Simulation summary

[DFT-HSE06] Hf0.5Zr0.5O2 (polar orthorhombic Pca2₁) doped with B on 6.25% of the cation sublattice and charge-balanced by vacancies on 1.56% of O sites, stress-free, one quasi-random Hf15Zr15B2O63 cell (remark: not checked against measurements): unit-cell parameter a = 5.251 Å, cell parameter b = 5.066 Å, c-axis lattice parameter = 5.063 Å
[DFT-r2SCAN] La-doped wurtzite Al0.75Sc0.25N with La on 8.33% of cation sites, (0001) film at 0% biaxial strain, one quasi-random Al32Sc12La4N48 cell (remark: not checked against measurements): unit-cell parameter a = 3.296 Å, c-axis lattice parameter = 5.106 Å
[DFT-PBEsol] wz-GaN with Zr and compensating vacancies on 18.8% and 6.25% of the cation lattice sites, respectively, stress-free, one quasi-random Ga36Zr9N48 cell (remark: not checked against measurements): unit-cell parameter a = 3.274 Å, c-axis lattice parameter = 5.180 Å
[r²SCAN+rVV10] wurtzite-structure GaN containing 25 at.% beryllium and 25 at.% hafnium relative to total cations, stress-free, one quasi-random Ga24Be12Hf12N48 cell (remark: not checked against measurements): unit-cell parameter a = 3.224 Å, c-axis lattice parameter = 4.986 Å
[DFT-HSE06] wurtzite-structure ZnO containing 16.7 at.% lithium and 16.7 at.% boron relative to total cations, stress-free, one quasi-random Zn32Li8B8O48 cell (remark: not checked against measurements): unit-cell parameter a = 3.161 Å, c-axis lattice parameter = 5.041 Å
[DFT-r2SCAN] wurtzite-structure GaN containing 25 at.% calcium and 25 at.% silicon relative to total cations, stress-free, one quasi-random Ga24Ca12Si12N48 cell (remark: not checked against measurements): unit-cell parameter a = 3.286 Å, c-axis lattice parameter = 5.186 Å
[r²SCAN+rVV10] perovskite SrTiO3 with 1 Y for Sr and 1 Al for Ti in 8 formula units, one quasi-random cell, stress-free, space group P1, pseudocubic axes a ≤ b ≤ c (remark: not checked against measurements): cell parameter a = 3.862 Å, unit-cell edge length b = 3.870 Å, c-axis lattice constant = 3.879 Å, V_cell/Z = 57.98 Å3, mean octahedron–anion–octahedron bond angle = 166.7 degrees, maximum lattice angle deviation from 90° = 0.1 degrees
[DFT-HSE06] wurtzite Al0.67Sc0.33N with La on 2.08% of the cation sites, stress-free, one quasi-random Al31Sc16LaN48 cell (remark: not checked against measurements): unit-cell parameter a = 3.280 Å, c-axis lattice parameter = 5.014 Å
[DFT (LDA)] GaN with dual cation substitution by Zn (33.3%) and Nb (16.7%) in the layered-hexagonal (h-BN-type) phase, layers held planar, stress-free, one quasi-random Ga24Zn16Nb8N48 cell (remark: not checked against measurements): unit-cell parameter a = 3.346 Å, c-axis lattice parameter = 4.653 Å
[DFT-PBEsol] rutile-phase TiO2, (101) film at -1% biaxial strain, space group P21/c, the ideal rutile cell's axes (remark: not checked against measurements): cell parameter a = 4.570 Å, unit-cell edge length b = 4.547 Å, c-axis lattice constant = 2.946 Å, V_cell/Z = 30.61 Å3, maximum lattice angle deviation from 90° = 0.9 degrees
[r²SCAN+rVV10] (Zn, O)-codoped AlN in the layered hexagonal structure (buckling fixed at zero, 8.33% cation and 8.33% anion substitution, respectively), stress-free, one quasi-random Al44Zn4N44O4 cell (remark: not checked against measurements): unit-cell parameter a = 3.297 Å, c-axis lattice parameter = 4.176 Å
[DFT-PBEsol] Hf0.5Zr0.5O2 in the polar orthorhombic Pca2_1 phase, (011) film at 0% biaxial strain, one quasi-random Hf16Zr16O64 cell (remark: not checked against measurements): unit-cell parameter a = 5.242 Å, cell parameter b = 5.034 Å, c-axis lattice parameter = 5.056 Å
[DFT (LDA)] Ca-doped wurtzite ZnO with Ca on 8.33% of cation sites, (0001) film at -1% biaxial strain, one quasi-random Zn44Ca4O48 cell (remark: not checked against measurements): unit-cell parameter a = 3.198 Å, c-axis lattice parameter = 5.226 Å
[DFT (LDA)] perovskite phase of PbSnO3, stress-free, space group R3c, pseudocubic axes a ≤ b ≤ c (remark: this method missed its lab check): cell parameter a = 4.046 Å, unit-cell edge length b = 4.046 Å, c-axis lattice constant = 4.046 Å, V_cell/Z = 66.23 Å3
[DFT-r2SCAN] Sc-doped wurtzite GaN with Sc on 41.7% of cation sites, (0001) film at +3% biaxial strain, one quasi-random Ga28Sc20N48 cell (remark: not checked against measurements): unit-cell parameter a = 3.437 Å, c-axis lattice parameter = 4.986 Å
[r²SCAN+rVV10] polar orthorhombic (Pca21) Hf0.5Zr0.5O2 with Lu on 6.25% of the cation sites and compensating vacancies on 1.56% of the O sites, stress-free, one quasi-random Hf15Zr15Lu2O63 cell (remark: not checked against measurements): unit-cell parameter a = 5.255 Å, cell parameter b = 5.051 Å, c-axis lattice parameter = 5.086 Å
[r²SCAN+rVV10] wurtzite ZnO with Sr on 25% of the cation sites, stress-free, one quasi-random Zn36Sr12O48 cell (remark: not checked against measurements): unit-cell parameter a = 3.394 Å, c-axis lattice parameter = 5.352 Å
[r²SCAN+rVV10] RP Sr3Hf2O7, (001) film at -2% biaxial strain, space group C2/c, the ideal Ruddlesden-Popper cell's axes a ≤ b (remark: not checked against measurements): cell parameter a = 3.997 Å, unit-cell edge length b = 3.997 Å, c-axis lattice constant = 21.363 Å, V_cell/Z = 170.64 Å3, mean octahedron–anion–octahedron bond angle = 158.1 degrees, maximum lattice angle deviation from 90° = 0.2 degrees
[r²SCAN+rVV10] (21-30)-oriented 180° domain wall in Al0.833Sc0.167N with the wurtzite structure, an IDB* with a kink every 2½ cells, whose step moves those kinks, one random arrangement of 216 sites: a_single-domain = 3.178 Å, c-axis length of the single-domain crystal = 5.009 Å
[DFT (LDA)] anatase TiO2 supercell of 16 formula units with 1 Be substituting for Ti and 2 F for O, lowest arrangement found, stress-free, space group P1, the ideal anatase cell's axes a ≤ b (remark: not checked against measurements): cell parameter a = 3.736 Å, unit-cell edge length b = 3.740 Å, c-axis lattice constant = 9.433 Å, V_cell/Z = 32.95 Å3, maximum lattice angle deviation from 90° = 0.3 degrees
[DFT-PBEsol] wurtzite-structure GaN containing 8.33 at.% beryllium and 8.33 at.% titanium relative to total cations, stress-free, one quasi-random Ga40Be4Ti4N48 cell (remark: not checked against measurements): unit-cell parameter a = 3.165 Å, c-axis lattice parameter = 5.131 Å
[DFT-PBEsol] rock salt GaN with Li on 8.33% of the cation sites and Nb on 8.33% of the cation sites, stress-free, one quasi-random Ga40Li4Nb4N48 cell (remark: not checked against measurements): unit-cell parameter a = 4.249 Å
[DFT (LDA)] perovskite phase of BaZrO3, (111) film at 0% biaxial strain, space group C2/c, pseudocubic axes a ≤ b ≤ c (remark: not checked against measurements; its symmetry isn't settled): cell parameter a = 4.140 Å, unit-cell edge length b = 4.140 Å, c-axis lattice constant = 4.159 Å, V_cell/Z = 71.29 Å3, mean octahedron–anion–octahedron bond angle = 171.1 degrees, maximum lattice angle deviation from 90° = 0.2 degrees
[DFT-PBEsol] rock-salt scandium monoselenide in Fm-3m (remark: the lattice has imaginary phonons at 295 K in one or more functionals): a-axis lattice constant = 5.396 Å [observed: a = 5.437 Å (diffraction)]